DFT results

[PET-MAD-S 1.6+D3(BJ) (machine-learned potential)] Sr3Hf2SnO9 (P4/mmm): mean atomic volume = 13.7 Å³/atom
[HSE03] MnTaSe2Te2 (P-6m2) (remark: not the ground state): largest atomic spin magnetic moment = 3.785 Bohr magnetons
[DFT-r2SCAN] HfTiNb2C2N2 (P3m1), uniaxially strained by +2% along [11-20]: average Poisson strain = -0.418 %
[DFT-PBEsol] RuCoNi (I4mm), on the lattice of FeCoNi (remark: doubtful): DOS within ~0.2 eV of EF = 1.431 states/eV per atom, largest atomic spin magnetic moment = 0.694 Bohr magnetons
[vdW-DF] barium calcium tungstate (Ba2CaWO6) (I4/m), ε_biax = -4.5% in the (110) plane (remark: doubtful): average electron effective mass = 0.90 m0
[DFT-PBEsol] LaMn2Ge2C (P4/mmm): magnetic moment per atom = 0.19 μ_B/atom
[PBE+D3(BJ)] CuSnO2 (P4mm): DOS within ~0.2 eV of EF = 0.438 states/eV per atom, mean magnitude of the group velocity on the Fermi surface = 3.263 10⁵ m/s
[DFT-PBE] rhombohedral lanthanum aluminum oxide, ε_biax = +1.6% in the (0001) plane: mean atomic volume = 11.4 Å³/atom; vs measured: unstrained LaAlO3 (R-3c): volume = 11.05 Å³/atom (diffraction)
[DFT-PBE] Be10ZnCdO12 (P1), ε_biax = +1% in the (010) plane: calculated bandgap = 3.15 eV
[DFT-PBEsol] zinc(II) sulfide (ZnS) (P3m1), uniaxially strained by +0.8% along [1-100]: elastic strain energy = 0.291 meV atom⁻¹, uniaxial stress σ (positive in tension) = 0.847 GPa
[DFT-PBE] Sr2MnFeO6 (P4/mmm), +2.25% shear strain between [110] and [001]: DOS within ~0.2 eV of EF = 0.150 states/eV per atom, spin polarization P close to the Fermi level = 18.32 %, largest atomic spin magnetic moment = 3.421 Bohr magnetons
[DFT (LDA)] hcp niobium metal: DOS within ~0.2 eV of EF = 1.332 states/eV per atom, mean magnitude of the group velocity on the Fermi surface = 4.951 10⁵ m/s